First-principles data

formula, space group, system, method, remark, result, expt.
SrCaO2, I41/amd, -, rigid-ion Morse (force field), without LO-TO splitting, highest optical phonon frequency at Γ 478 1/cm, -
CuAgAsO4, #82, -, GGA-PBEsol, -, formation energy -0.78 eV per atom, -
AlGa4As3N2, #5, -, AK13, -, calculated bandgap energy 1.19 eV, -
Rb3SbSe4, #217, -, BEEF-vdW, -, calculated direct band gap 1.585 eV, -
Ru4CrV3, #229, -, WC, -, density of states within about 0.4 eV of the Fermi energy 1.299 states/eV per atom; spin polarisation of the electronic states near the Fermi level 23.84 %; largest atomic spin magnetic moment 2.249 μ_B, -
ordered Nb0.875Ta0.125, #139, -, GGA-PBEsol, -, theoretical density 9.845 g/cm³; average nearest-neighbour interatomic distance 2.826 angstrom; a 4.622 angstrom; c-axis lattice parameter 13.13 angstrom; mean distance d_avg of the 8 nearest atoms from the Ta site 2.837 angstrom, -
ordered Sn0.5Ge0.25Si0.25, #24, -, LAK, doubtful: it includes the strain energy of another functional's geometry, formation energy 0.14 eV per atom, -
Mo5W2Al, #139, -, HSE, without LO-TO splitting, highest optical phonon frequency at Γ 328 1/cm, -
Cd2SbAsS4Br2, Cm, -, GGA-PBEsol, -, direction-averaged optical dielectric constant 9.250; mean long-wavelength refractive index 3.041, -
tantalum pentoxide (Ta2O5), #59, -, HSE06+D3(BJ), -, mean atomic volume 13.6 A^3/atom, Ta2O5 (Pmmm): volume 12.73 Å³/atom (diffraction)
CdPb4S5, #87, -, HSE, -, formation energy -0.57 eV per atom, -
indium monotelluride (InTe), #160, -, PET-OMAD-S+D3(BJ) (machine-learned potential), -, mean atomic volume 32.7 A^3/atom, InTe (Fm-3m): volume 29.22 Å³/atom (diffraction)
HfAuGa, F-43m, -, r²SCAN, without LO-TO splitting, highest optical phonon frequency at Γ 175 1/cm, -
V2RbCsN4, #216, -, rev-vdW-DF2, -, mean atomic volume 18.1 A^3/atom, -
ordered CaSe0.5Te0.5, #123, -, AFQMC, -, cohesive energy Ec 4.171 eV per atom, -
IrNb5, #65, -, SevenNet-l3i5 (machine-learned potential), -, incompressibility 203 GPa, -
CdBa2B2O6, #12, +3% uniaxial strain along [010], PET-OMat-S (machine-learned potential), -, mean atomic volume 14.3 A^3/atom, -
silicon-III, -, at 3 GPa, TPSS, -, calculated bandgap energy 0.00 eV, Si (Ia-3) at ambient pressure: band gap 0.03 eV (far-infrared transmission)
MnCaCl6, #5, -, evGW0@r2SCAN, -, calculated bandgap energy 3.95 eV, -
CdBaAsH, #129, -, GGA-PBEsol, -, calculated bandgap energy 0.66 eV, -
disilicon dinitride oxide (Si2N2O), #36, -1.6% biaxial strain in the (100) plane, OFR2, -, mean atomic volume 11.6 A^3/atom, unstrained Si2N2O (Cmc21): volume 11.82 Å³/atom (diffraction)
Bi2Ba5OSe, #123, on the lattice of Ba5Bi2OTe, GGA-PBEsol, -, calculated direct band gap 0.461 eV, -
Ge2C, #119, -, r²SCAN, -, mean atomic volume 15.1 A^3/atom, -
SnZrHfSe6, #146, -, BEEF-vdW, -, formation energy -0.95 eV per atom, -
PtFrO2, #63, -, HISS, -, calculated bandgap energy 0.00 eV, -
W2InScO8, #164, at 4 GPa, GGA-PBEsol, -, total (electronic + ionic) dielectric constant 12.2, -
ordered Sn0.75Ge0.25O2, #47, -, r²SCAN, without LO-TO splitting, highest optical phonon frequency at Γ 824 1/cm, -
pyrite-type platinum pernitride, -, "+1.5% uniaxial strain along [001], other dimensions held", GGA-PBEsol, -, strain-induced change in total energy 4.790 meV atom⁻¹; uniaxial stress (tension positive) 10.82 GPa, -
CuNiY2, #38, -, SCAN+rVV10, -, density of states within about 0.2 eV of the Fermi energy 0.629 states/eV per atom; Fermi velocity averaged over the Fermi surface 4.292 10⁵ m/s, -
CuAgBa2As2, #187, -, MACE-MPA-0 (machine-learned potential), without LO-TO splitting, highest optical phonon frequency at Γ 177 1/cm, -
AlMo2ZrN4, #156, -, GGA-PBEsol, -, mean atomic volume 12.2 A^3/atom, -
MgZnO2, Cmmm, +0.75% biaxial strain in the (001) plane, r²SCAN, -, "strain-induced change in total energy 0.595 meV atom⁻¹; average in-plane normal stress (+ tensile, − compressive) 1.095 GPa", -